Simulation summary

compound & symmetry & system & theory & result & experiment \\
\hline
2H-WTe$_{2}$ & - & - & DFT-LDA & calculated E$_{g}$ 0.76 eV & WTe2 (1T' monolayer, Pmn21): band gap 0.06 eV (monolayer, film, ARPES) \\
monoclinic NaLi$_{2}$Sc$_{3}$N$_{3}$Cl$_{3}$ & Cm & +1.2% (010) biaxial strain & PET-OMat-S (machine-learned potential) & volume per atom 15.6 Å3/atom & - \\
orthorhombic Al$_{3}$PAs$_{2}$ & Imm2 & - & MACE-MPA-0 (machine-learned potential) & VRH shear modulus G 38.94 GPa; VRH Young's modulus 102.0 GPa; Voigt-Reuss-Hill Poisson ratio ν$_{VRH}$ 0.309; empirically predicted hardness H$_{V}$ 5.880 GPa; longitudinal sound speed in the polycrystalline material 6.610 km/s; aggregate shear-wave velocity V$_{S}$ 3.472 km/s & - \\
hexagonal Co$_{4}$C$_{2}$AsCl & P-6m2 & - & GGA-PBEsol & density of states within about 0.2 eV of the Fermi energy 0.468 states/eV per atom & - \\